Simulation summary

monoclinic CdZnGa4O8 (C2/m), ε_biax = -0.5% in the (001) plane
functional: GFN1-xTB (tight binding)
volume: 11.4 Å³ per atom

orthorhombic vanadium dioxide (VO2) (Imma), spin-restricted
functional: PBEsol
volume: 15.0 Å³ per atom
measured: VO2 (P21/c): volume = 9.84 Å³/atom (diffraction)

rocksalt lithium chloride (Fm-3m), pressurized to 3 GPa
functional: GW (G0W0 from PBE)
calculated smallest direct gap: 9.544 eV
measured: LiCl (Fm-3m) at ambient pressure: band gap = 9.5 eV (approximate, exciton absorption not clearly separated, optical absorption)

monoclinic ordered Sc0.6Ga0.4N (C2/m), keeping the Sc3Al2N5 lattice
functional: HSE06
calculated smallest direct gap: 2.672 eV

orthorhombic ZnGeN2 (Pna21)
functional: HSE06@PBE
calculated band gap: 3.17 eV
measured: band gap = 3.4 eV (vapor-liquid-solid grown, photoluminescence)

rhombohedral Sn2WSiO8 (R3m)
functional: LDA
calculated smallest direct gap: 2.159 eV

trigonal W2Mo2S3Se5 (P3m1), ε_biax = -0.75% in the (0001) plane
functional: PET-OMat-S+D3(BJ) (machine-learned potential)
volume: 18.7 Å³ per atom

rhombohedral TiIrSi4 (R-3m)
functional: PBEsol
volume: 15.5 Å³ per atom

tetragonal RbLaTiO4 (I4mm)
functional: PBEsol
lowest optical phonon at the zone centre (negative if imaginary): -61.58 cm⁻¹
mean electronic relative permittivity: 4.196

tetragonal PbLaAlO4 (I4mm)
functional: PBEsol
electron effective mass: 0.56 electron masses

tetragonal Fe2CoNi (I-4m2), under uniaxial strain of +2.4% in the [110] direction
functional: PBEsol
volume: 10.9 Å³ per atom

rhombohedral HgPbO3 (R32), keeping the HgGeO3 lattice
functional: r²SCAN
remark: doubtful
density of states within about 0.2 eV of the Fermi level: 0.066 states/eV per atom

trigonal WHfS4 (P-3m1)
functional: PBE+D3(BJ)
formation energy: -1.14 eV per atom

hexagonal zinc telluride (ZnTe) (P6_422)
functional: PET-MAD-S 1.6 (machine-learned potential)
remark: without LO-TO splitting
highest zone-center phonon: 189 cm⁻¹
measured: ZnTe (zinc blende, F-43m): highest zone-centre phonon = 177 cm⁻¹ (single crystal, 300 K, off-resonance Raman)

hexagonal ordered MnSe0.5Te0.5 (P-6m2), ε_biax = -2.4% in the (0001) plane
functional: PBE
largest spin moment on one atom: 3.824 μB
energy relative to the unstrained cell: 7.540 meV/atom
mean in-plane stress, positive in tension: -2.077 GPa

tetragonal FeIr6Co (P4/mmm)
functional: MACE-MPA-0 (machine-learned potential)
remark: not the ground state; without LO-TO splitting
highest zone-center phonon: 211 cm⁻¹

orthorhombic lead titanate (PbTiO3) (Amm2), ε_biax = -0.75% in the (001) plane
functional: SevenNet-l3i5 (machine-learned potential)
remark: without LO-TO splitting
highest zone-center phonon: 596 cm⁻¹
measured: unstrained PbTiO3 (tetragonal, P4mm): highest zone-centre phonon = 794 cm⁻¹ (single crystal, A1(LO3) mode, Raman)

orthorhombic YZnSn (Imma), keeping the YZnPb lattice
functional: PBE
mean distance to the nearest neighbour: 2.998 Å
mean distance from the Sn site to its 12 nearest neighbours: 3.236 Å

cubic perovskite BaCrO3 (Pm-3m)
functional: PBE
remark: not the ground state
formation energy: -2.30 eV per atom

orthorhombic Ca2Cr2O5 (Pbam)
functional: optB88-vdW
remark: not the ground state
largest spin moment on one atom: 2.720 μB

triclinic Gd2NBr3 (P-1)
functional: PBE+U
lattice constant a: 8.302 Å
lattice constant b: 8.685 Å
lattice constant c: 10.90 Å
measured: a = 8.266, b = 8.288, c = 10.255 Å (crystal structure determination, on the paper's own axes)

α-cristobalite silica
functional: LDA
volume: 12.6 Å³ per atom
measured: volume = 14.40 Å³/atom (338 K, diffraction)

rhombohedral ordered GeTe0.25Se0.75 (R3m), uniaxial strain ∥ [0001]: +3.6%, transverse dimensions constant
functional: rSCAN
remark: doubtful: the k-points may have missed a band edge, or a crossing of bands
calculated band gap: 0.28 eV

monoclinic ZrMoS4 (P2/m), pressurized to 8 GPa
functional: r²SCAN
density of states within about 0.2 eV of the Fermi level: 0.503 states/eV per atom

tetragonal Fe2PtPd (P4/mmm), spin-restricted
functional: PBEsol
lattice constant a: 3.696 Å
lattice constant c: 3.628 Å
density: 13.84 g/cm³
mean distance to the nearest neighbour: 2.590 Å

trigonal ordered ZnS0.5Te0.5 (P3m1), +1.12% [1-100]/[11-20] shear strain
functional: RPBE+D3
hole mass (harmonic mean over directions): 0.271 m_e

GaAlAsSb (P3m1), +2% biaxial strain in the (0001) plane, other dimensions held
functional: SCAN
electron effective mass: 0.18 electron masses

orthorhombic Ga2AlAs3 (Imm2)
functional: LDA
volume: 22.3 Å³ per atom

orthorhombic Pb2HfTiO6 (Pmm2)
functional: LDA
formation energy: -2.82 eV per atom

orthorhombic Sn4SiC3 (Pmm2)
functional: PBE
remark: doubtful
density of states within about 0.2 eV of the Fermi level: 0.355 states/eV per atom

Y3BiO4Se2 (Amm2), +1% biaxial strain in the (010) plane, other dimensions held
functional: PBEsol
remark: doubtful: the k-points may have missed a band edge, or a crossing of bands
hole mass (harmonic mean over directions): 0.699 m_e

2H-tungsten ditelluride
functional: GW (G0W0 from PBEsol)
calculated smallest direct gap: 1.306 eV